First-principles data

Calculations on Au in Fm-3m with PBE+rVV10L yield a bulk modulus B_0 of 153 GPa. As measured, it has a bulk modulus of 167 GPa (fcc, ultrasonic).

With rigid-ion Morse (force field), we obtain for stishovite (SiO2) in P42/mnm (remark: doubtful) a total-energy difference E − E_Ima2 of 129.5 meV atom⁻¹.

With PET-MAD-S 1.6 (machine-learned potential), we obtain for InGa2BN4 in P3m1 an E_f of -0.29 eV per atom.

With r2SCAN, we obtain for CuPt-ordered In0.5Ga0.5As ((0001) in-plane biaxial strain of +1.2%) a calculated bandgap energy of 0.16 eV. In experiments on unstrained In0.5Ga0.5As (alloy, F-43m), the band gap is 0.75 eV.

Calculations on orthorhombic EuAl2Sb4 (europium aluminum antimonide) in Pnma, orthorhombic with PBE+U yield a magnetic moment of 1.00 Bohr magnetons per atom.

Calculations on orthorhombic NbTaCN in Pmm2, orthorhombic with PBE yield a mean density of states in a window of roughly ±0.2 eV centred on E_F of 0.508 states/eV per atom.

Calculations on ψ-In2Au3 (uniaxial [11-20] strain of -0.5%) with PET-OMat-S (machine-learned potential) yield a ΔE vs. the undeformed cell of -0.165 meV atom⁻¹ and a uniaxial stress (+ tensile, − compressive) of 0.392 GPa.

Calculations on orthorhombic AgIn3 intermetallic in Cmmm, orthorhombic with r2SCAN yield an average volume per atom of 23.5 A^3/atom.

With LDA, we obtain for hexagonal ordered MnSn0.5Si0.5 in P-6m2, hexagonal (remark: doubtful: it includes the strain energy of another functional's geometry) an E_f of -0.04 eV per atom.

With PBE0@PBE, we obtain for MgB2Cl8 in P-3m1 a calculated E_g (direct) of 5.735 eV.

Calculations on tetragonal Ti2TaCo3 intermetallic in P4/mmm, tetragonal (at the lattice parameters of Ti2TaRu3) with PBE yield a mean density of states in a window of roughly ±0.2 eV centred on E_F of 1.139 states/eV per atom, a spin polarization near the Fermi level of -11.26 % and a maximum local spin moment of 0.972 μ_B.

With PBE, we obtain for rhombohedral CdZn2In2O6 (cadmium zinc indium oxide) in R3m, rhombohedral ((11-20) in-plane biaxial strain of +1.6%) an electron effective mass m* of 0.11 m_e.

With MACE-MPA-0 (machine-learned potential), we obtain for HfWO4 in Pc (-0.5% biaxial strain in the (001) plane) a ΔE vs. the undeformed cell of 0.571 meV atom⁻¹ and an average in-plane stress (tensile positive) of -1.488 GPa.

Calculations on rhombohedral ordered Li0.5Na0.5Cl0.5Br0.5 in R3m, rhombohedral with r2SCAN yield an average ε_∞ of 2.742.

With PBE, we obtain for a two-dimensional (2D) nanosheet of In2BiSbTe6 (ε = +2% along the shortest lattice translation, zero transverse strain) a ΔE vs. the undeformed cell of 1.475 meV atom⁻¹ and a uniaxial stress as force per unit width (positive for tension) of 0.725 N/m.

Calculations on NdAuSn in P63mc with PBEsol yield an average volume per atom of 24.2 A^3/atom.